Computed values

LiSrAlSb2 [P3m1]
functional: r2SCAN
volumetric mass density: 4.31 g/cc
formation energy with respect to competing phases: 41 meV/atom
cohesive energy per atom: 3.18 eV per atom

MgPdO3 [R-3, No. 148]
functional: r2SCAN
average volume per atom: 10.5 Å^3/atom

OsBe2 [I4/mmm, No. 139]
functional: r2SCAN
formation energy: -0.10 eV per atom

Zn3As2 [P-421m, No. 113]
functional: r2SCAN
formation energy: -0.20 eV per atom
experiment: Zn3As2 (phase not stated): formation enthalpy -133.89 kJ/mol, or -0.27754 eV/atom (single crystal, 298.15 K)

WMoS4 [P-3m1]
functional: HSE06
calculated bandgap: 1.34 eV
experiment: WMoS4 (alloy, P63/mmc): band gap 1.4 eV (photoluminescence at ambient conditions)

ScZr2N3F2 [Cmcm, No. 63]
functional: r2SCAN
average volume per atom: 14.8 Å^3/atom

ZnAlSbTe [P3m1, No. 156], wavelength: 248
functional: HSE06
index of refraction at λ = 248 nm (HSE06): 2.87
birefringence at 248 nm from the HSE06 band structure: 0.080

Zn2TeS [Pna21, No. 33]
functional: r2SCANh, of the electrons alone, at long wavelengths
Δn: 0.036
index of refraction: 2.516

CuCdBe2AlTe5 [P1, No. 1]
functional: r2SCAN+rVV10
bulk elastic modulus: 55 GPa

BaPd2As2 [P4/mmm], (112) surface
functional: r2SCAN
E_surf: 0.75 J m⁻²

RbRhTe2 [P63/mmc, No. 194]
functional: r2SCAN+rVV10
formation energy: -0.72 eV per atom

SrW6Br6Cl8 [R-3], (11-20) surface
functional: r2SCAN
E_surf: 0.19 J m⁻²

CuSbTeS [Pnma, No. 62]
functional: an independent-particle absorption spectrum (r2SCAN, shifted to HSE06's gap)
calculated offset of the absorption edge above Eg: 0.08 eV
birefringence at 589 nm: 1.314
refractive index n (λ = 589 nm): 5.29

Y(O2)F [P-6m2, No. 187]
functional: the Bethe-Salpeter equation for an X-ray absorption spectrum (on r2SCAN's bands)
BSE-calculated cross-section σ at the first peak of the oxygen K-edge NEXAFS spectrum: 6.27 Mb

KHg2NbMo2Te2Se4 [Amm2, No. 38]
functional: r2SCAN+rVV10
formation energy: -0.68 eV per atom

CuBe3AlO5 [R3m]
functional: r2SCAN
net spin moment: 0.00 μB/atom

BeCdAs4 [Pc, No. 7]
functional: r2SCAN+rVV10
modulus of rigidity: 33 GPa
Young's modulus E: 84 GPa

AgNbO3 [R3c, No. 161]
functional: HSE06
average volume per atom: 12.3 Å^3/atom
experiment: AgNbO3 (Pbcm): volume 12.15 Å³/atom (292 K, diffraction)

IrSbS3(101) slab [Pnma, No. 62]
functional: r2SCAN
E_surf: 0.43 J m⁻²

NbO2 [P21/c, No. 14]
functional: optB86b-vdW
average volume per atom: 11.8 Å^3/atom
experiment: NbO2 (I41/a): volume 11.72 Å³/atom (diffraction)

BaGa4O7 [C2/c]
functional: r2SCAN
net spin moment: 0.00 μB/atom

Cu6Ge2HI7 [P3m1]
functional: HSE06+D3
calculated bandgap: 0.92 eV

CdAsP [I212121, No. 24], temperature: 300
functional: r2SCAN
phonon thermal conductivity along the c axis at 300 K from r2SCAN Boltzmann transport calculations: 5.59 W m-1 K-1

NaInSb2 [P-421m], temperature: 600, bands: hse06, carriers: electrons, doping: 19
functional: r2SCAN's bands fitted to HSE06's (with spin-orbit coupling)
E_CBM − E_VBM of the bands used (HSE06+SOC): 0.53 eV

SrCaTa2Nb2O12 [P2/c, No. 13]
functional: r2SCANh
clamped-ion dielectric permittivity ε(∞): 3.98
frequency of the lowest Γ-point optical mode: 53 cm^-1
ω_max(Γ) with LO–TO splitting: 923 cm^-1

InTeSe [P21/c, No. 14]
functional: HSE06, on the structure from r2SCAN+rVV10, of the electrons alone, at long wavelengths
birefringence Δn calculated with HSE06: 1.085
HSE06 refractive index: 3.399

La4Ti3O12 [R-3, No. 148], temperature: 300
functional: Boltzmann equation in the hybrid HSE06
orientation-averaged phonon thermal conductivity at 300 K calculated with the HSE06 hybrid functional: 2.6 W m-1 K-1
phonon thermal conductivity κph in the direction where it is lowest, from the Boltzmann equation with HSE06 at 300 K: 2.35 W m-1 K-1
κL anisotropy (max/min) at 300 K from the HSE06 phonon BTE: 1.16
mean relative phonon linewidth at 300 K (HSE06): 3.6 %
proportion of lattice thermal conductivity due to interband phonon tunnelling at 300 K (Boltzmann transport, HSE06): 27.00 %

Mo4Ge3Si [R3]
functional: r2SCAN
calculated bandgap: 0.00 eV

tetragonal spinel Zn2GeO4
functional: HSE06
formation energy: -1.65 eV per atom

Sr2Rh5B4 [Fmmm, No. 69]
functional: r2SCAN
bulk elastic modulus: 162 GPa

type-I clathrate Ba4Pd3Si20
functional: Meep, on r2SCAN
polarization extinction ratio (PER) of the wire grid at 365 nm: 40.6 dB
pass-axis transmittance of the wire grid at 365 nm: 63 %

NaSm3SiTe3S4 [P63]
functional: HSE06
average volume per atom: 25.3 Å^3/atom